Crystal; Space group; System; Theory; Remark; Result; experiment
BiSbSeTe2; -; sheet; PBE; doubtful; electron affinity 4.34 eV; -
Ba6GaN5; P63/mcm; -; PBE; -; average volume per atom 25.2 Å^3/atom; -
CuSe; Fm-3m; -; LDA; doubtful: it includes the strain energy of another functional's geometry; total-energy difference E − E_P63/mmc 6.80 meV atom⁻¹; -
Al6MoTi; P4/mmm; -; PBE; -; "crystal density 4.114 g/cc; average nearest-neighbor distance 2.697 Å; lattice parameter along the a axis 3.814 Å; c-axis length 8.484 Å; average of the 12 shortest interatomic distances from the Mo site 2.807 Å"; -
AlCo2Cu2; I4/mmm; -; WC; -; total magnetic moment per atom 0.27 μB per atom; -
F3PY2; Cmmm; -; PBEsol; -; formation energy -2.94 eV per atom; -
Cd2SSe; Pmn21; same cell size and shape as Sn2SSe; HSE06; -; calculated minimum direct energy gap 1.036 eV; -
ScGaN2; Imma; -; PBEsol; -; relative energy E_rel (reference: P4/mmm ordering) -31.65 meV atom⁻¹; -
AlP3N4; Pmm2; -; PBE+D3(BJ); -; mean density of states in a window of roughly ±0.2 eV centred on E_F 0.279 states/eV per atom; -
Cu3Sn; P-6m2; -; LDA; doubtful; Fermi-surface average of v_F 8.150 10⁵ m/s; -
BaO6Pt2Sr; P-6m2; -; LAK; doubtful: it includes the strain energy of another functional's geometry; formation energy -1.72 eV per atom; -
aluminium antimonide; P4/nmm; -; optB88-vdW; doubtful; "mean density of states in a window of roughly ±0.2 eV centred on E_F 0.556 states/eV per atom; Fermi-surface average of v_F 8.111 10⁵ m/s"; -
lithium calcium hexafluoroaluminate; P312; -; PBE; -; relative energy E_rel (reference: P-31c ordering) 1.157 meV atom⁻¹; -
Al2BIn3N6; P31m; uniaxial [0001] strain of +1%, laterally clamped; PBE; without LO-TO splitting; highest optical phonon frequency at Γ 865 cm-1; -
monoclinic hafnium dioxide; P21/c; biaxially strained by -0.75% in the (001) plane; SevenNet-0 (machine-learned potential); -; "strain energy per atom 1.643 meV atom⁻¹; average in-plane normal stress (+ tensile, − compressive) -3.036 GPa"; -
GeIn2O8Zn3; Cm; -; mBJ; -; average electron effective mass 0.34 m₀; -
Hf3Se8Zr; C2/m; biaxially strained by +2% in the (100) plane; PET-OMat-S+D3(BJ) (machine-learned potential); -; "strain energy per atom 8.124 meV atom⁻¹; average in-plane normal stress (+ tensile, − compressive) 2.589 GPa"; -
wurtzite BP; P63mc; -1% biaxial strain in the (0001) plane; r²SCAN; -; "lattice parameter along the a axis 3.156 Å; c-axis length 5.295 Å; crystal density 3.039 g/cc; average nearest-neighbor distance 1.942 Å; shortest center-to-vertex distance in the P coordination polyhedron 1.942 Å; maximum first-shell P–neighbour separation r_max 1.976 Å"; unstrained BP (cubic, F-43m): density 2.9 g/cm³ (298 K)
Mo4SSe5Te2; P3m1; +1.6% biaxial strain in the (0001) plane, other dimensions held; PBE+D3(BJ); doubtful: the gap is so narrow that the bands may be inverted; average electron effective mass 0.76 m₀; -
metallic rhodium; Fm-3m; -; MS2; -; "mean density of states in a window of roughly ±0.2 eV centred on E_F 1.189 states/eV per atom; Fermi-surface average of v_F 6.401 10⁵ m/s"; -
KMgN2Sc; P-4m2; under 3 GPa; PBEsol; -; hole eff. mass (directional harmonic avg.) 1.679 m₀; -
WReS4; P-6m2; -; PBE; doubtful: it includes the strain energy of another functional's geometry; formation energy -0.53 eV per atom; -
rutile-type ruthenium oxide; -; -; GFN1-xTB (tight binding); -; average volume per atom 10.5 Å^3/atom; volume 10.46 Å³/atom (diffraction)
Li2Pb; Fd-3m; -; PBE; -; formation energy -0.15 eV per atom; -
Be3SSe3Zn; R3m; -; PBE; -; average electron effective mass 0.42 m₀; -
Ge2Ga2Te5; P-3m1; +1.5% biaxial strain in the (0001) plane; rev-vdW-DF2; -; "lattice parameter along the a axis 4.183 Å; c-axis length 16.30 Å; crystal density 6.201 g/cc; average nearest-neighbor distance 2.859 Å; shortest center-to-vertex distance in the Ge coordination polyhedron 2.918 Å; maximum first-shell Ge–neighbour separation r_max 2.986 Å"; -
BFN; Amm2; biaxially strained by -0.8% in the (001) plane; SevenNet-0 (machine-learned potential); -; average volume per atom 13.9 Å^3/atom; -
AgBiBrP; Pm; under 1.5 GPa; PBE; -; "lattice parameter along the a axis 4.009 Å; unit-cell edge length b 4.098 Å; c-axis length 12.02 Å; crystal density 7.287 g/cc; average nearest-neighbor distance 2.696 Å; mean radius of the first coordination shell around the bromine site 2.919 Å"; -
Ge2O6TiZr; Pmm2; -; LAK; doubtful: it includes the strain energy of another functional's geometry; formation energy -2.42 eV per atom; -
Nb2Ru9Ta; Cmmm; -; PET-OMat-S (machine-learned potential); -; "VRH shear modulus G 115.5 GPa; polycrystalline Young's modulus (Hill) 300.6 GPa; Poisson's ratio (Voigt–Reuss–Hill average) 0.302; longitudinal sound velocity v_l (polycrystalline) 5.840 km/s; speed of sound (shear waves, polycrystal) 3.113 km/s; elastic Debye temperature θ_D 421.5 K"; -
BaO2Sr; R-3m; biaxially strained by -2.4% in the (11-20) plane; PET-OMat-S (machine-learned potential); -; average volume per atom 19.2 Å^3/atom; -
GaIn3S2Te2; P3m1; biaxially strained by -0.75% in the (0001) plane; r2SCAN+D3(BJ); -; average electron effective mass 0.15 m₀; -